Calculated properties

Within HSE06 hybrid DFT, WAl (Cmcm) is found to have a cell volume per atom of 15.1 Å³ per atom.

Within r2SCAN+rVV10, Ba2LaNbO6 (I4/m) (uniaxially strained by -1.6% along [100]) is found to have a cell volume per atom of 15.9 Å³ per atom. Experiment gives unstrained Ba2LaNbO6 (C2/m) a volume of 15.61 Å³/atom (300 K, diffraction).

nickel ditelluride (Pnnm) was studied in r2SCAN meta-GGA, where its cell volume per atom equals 22.8 Å³ per atom. When NiTe2 (P-3m1) is measured, the volume is 22.94 Å³/atom (diffraction).

Within HSE06 hybrid DFT, InGa4As2P3 (R3m) is found to have a cell volume per atom of 22.4 Å³ per atom.

Zr2AuAg (P4mm) was studied in TM, where its cell volume per atom equals 19.6 Å³ per atom.

Within r2SCAN meta-GGA, Ag5Zn (P-6m2) is found to have a cell volume per atom of 16.8 Å³ per atom.

Within PBEsol+D3(BJ), Cu2HgGeS2Te2 (Fmm2) is found to have a cell volume per atom of 22.8 Å³ per atom.

PbHgSn2Se4 (Pmmm) was studied in DFT-LDA, where its cell volume per atom equals 25.3 Å³ per atom.